Q: What does DFT (PBEsol) give for Sc3GaC (Pm-3m) (remark: doubtful)?
A: The density of states within about 0.2 eV of the Fermi level is 0.166 states/eV per atom.

Task: estimate the DFT (PBE) result for AgTlI2 (P4/mmm).
Answer: formation energy -0.33 eV per atom

Q: What does MACE-MPA-0 (machine-learned potential) give for rock-salt CrN (Fm-3m) (remark: not the ground state; without LO-TO splitting)?
A: The highest zone-center phonon is 223 cm⁻¹.
In the lab, CrN (Fm-3m) shows a highest zone-centre phonon of 403 cm⁻¹ (film, 300 K, far-infrared ellipsometry).

Task: estimate the DFT (LDA) result for LiSi2N3 (Cmc21).
Answer: electron effective mass 0.71 electron masses